Calculated properties

Crystal	Space group	Case	observed	Functional	Remark	Result
AgMoO3	Pm-3m	-	-	r2SCAN	the magnetic order is undecided	net magnetic moment 0.0 μB/atom
F6Te(10-17)	R-3	-	-	r²SCAN+rVV10	-	surface energy 0.1 J/m2
zinc-blende TeZn	-	-	volume 28.08 Å³/atom (diffraction)	r2SCAN	-	volume 29 Å³/atom
Ba4CaO4	I4/m	-	-	r2SCAN	-	bulk modulus 44 GPa
ScAl7O12	R-3	(2-1-13) surface	-	r2SCAN	-	surface energy 1.9 J/m2
Na5TlO4	Pbca	-	-	r2SCAN	-	depth of the self-trapped hole's level 1.39 eV; hole self-trapping energy 0.55 eV
La23O48Ru(011)	Pm	-	-	r2SCAN	may be polar	surface energy 0.8 J/m2
Mn2O8Si2Te	Cm	neutral O monovacancy (VO), O-rich	-	r²SCAN+U	-	formation energy 3.5 eV
Ti4V2O13	C2/m	(001) surface	-	HSE06, as a correction to r²SCAN+rVV10	-	ionisation energy by HSE06 9.80 eV; electron affinity by HSE06 at the most stable face 6.54 eV
BaLa2O4	R3m	-	-	HSE06	-	net magnetic moment 0.0 μB/atom
MoNb2O8(101)	P1	-	-	r2SCAN	-	surface energy 0.7 J/m2
Ni2PtTi(112)	Cmcm	no spin	-	r2SCAN	-	work function 4.5 eV